DFT results

monoclinic Co3ScO6 [C2/m, #12]
functional: r2SCAN, of the electrons alone, at long wavelengths
index of refraction (n): 2.561
Δn: 0.460

tetragonal Zr2Pd2GaBi [P-4m2, #115]
functional: r2SCAN
net magnetization: 0.00 Bohr magnetons per atom

monoclinic SbF3 [P21/m, #11]
functional: r2SCAN+D3
mean atomic volume: 15.6 Å³/atom
experimental value: SbF3 (Ama2): volume 16.76 Å³/atom (diffraction)

monoclinic Cs2Se3S2 [Cm, #8]
functional: r2SCAN+rVV10
pressure derivative of the average refractive index (dn/dP): 46.88 10⁻³ per GPa
maximum stress-optic constant C: 202.66 per TPa
highest AO figure of merit for longitudinal acoustic waves: 417.43 10⁻¹⁵ s³/kg
highest value of the Brillouin figure n⁷p²/(ρv): 4366 10⁻⁹ m² s/kg